Computed values

Li3CaMnN3 (R-3)
functional: HSE
computed smallest valence-to-conduction band separation at the same k-point: 2.77 eV
experiment: band gap = 1.19 eV (powder, diffuse reflectance)

MgBeO$_2$ (Pca2$_1$, orthorhombic)
functional: r²SCAN
computed smallest valence-to-conduction band separation at the same k-point: 4.48 eV